Calculated properties

According to DFT (PBE), the neutral Se_i defect in 1T-platinum diselenide (27-atom simulation cell, +1.6% equibiaxial strain parallel to (0001)) has a mean density of states in a window of roughly ±0.4 eV centred on E_F of 0.382 states/eV per atom.

According to DFT (PBE), ordered Sc0.6In0.4N (space group C2/m) (remark: doubtful: it includes the strain energy of another functional's geometry) has a ΔH_f of -1.0 eV per atom.

At the HSEsol level, a 2D sheet of Zr3HfS2Se4Te2 shows a computed energy band gap of 0.7 eV.

According to DFT (PBE), Cu5Sn2Te7 (space group C2) has a mean density of states in a window of roughly ±0.4 eV centred on E_F of 0.269 states/eV per atom.

At the DFT (PBEsol) level, the (11-20) surface of Si3CGe2 (space group P3m1) (9.1 Å film) (remark: doubtful) shows a mean density of states in a window of roughly ±0.2 eV centred on E_F of 0.163 states/eV per atom.

According to vdW-DF-cx, the neutral V_Pb defect (site 1 of 2) in PbI2 (lead iodide) (space group P6_3mc) (periodic cell with 36 atoms) has a net spin magnetic moment per cell of 0.085 μ_B and a maximum local spin moment of 0.007 μ_B.

Experiment gives bulk Zr0.5Ti0.5O2 (alloy, Pbcn) a band gap of 3.65 eV (diffuse reflectance at room temperature). According to DFT (PBEsol), the (001) surface of ordered Zr0.5Ti0.5O2 (space group P2/c) (5.1 Å thin film) has a computed lowest direct bandgap of 2.662 eV.

According to DFT (PBEsol), the Cl_O defect (site 6 of 6) in ZnCaO2 (space group P3m1) (dopant: Cl, 4.17%) has a unit-cell edge length a of 3.529 angstrom, a cell length c of 16.41 angstrom, an average distance from the impurity site to the 4 nearest atoms of 2.417 angstrom and a change in average atomic volume of 2.520 %.

In experiments on GaSe (P63mc), the band gap is 2.3 eV (film, 3 layers, 77 K, scanning tunnelling spectroscopy). At the PBE0@PBE level, a 2D sheet of δ-gallium selenide (space group P6_3mc) (2 ML) shows a computed energy band gap of 2.9 eV.

According to PBE+D3(BJ), the Ta_Nb defect in NbWSe2Te2 (space group P3m1) (site fraction 1/4) has a unit-cell edge length a of 3.453 angstrom, a cell length c of 13.23 angstrom, an average distance from the impurity site to the 6 nearest atoms of 2.673 angstrom and a change in average atomic volume of 0.155 %.

At the GFN1-xTB (tight binding) level, MoNbS2Se2 (space group P3m1) (remark: doubtful: it relaxed to a cell whose proportions differ from the given one's by over 8%) shows a mean density of states in a window of roughly ±0.4 eV centred on E_F of 0.525 states/eV per atom.

According to DFT-LDA, the neutral V_Sb defect in ordered In0.5Al0.5Sb (space group P-4m2) (periodic cell with 32 atoms) has a computed maximum bandgap in the neighbourhood of the Fermi energy of 0.332 eV and a computed HOMO-LUMO gap of 0.000 eV.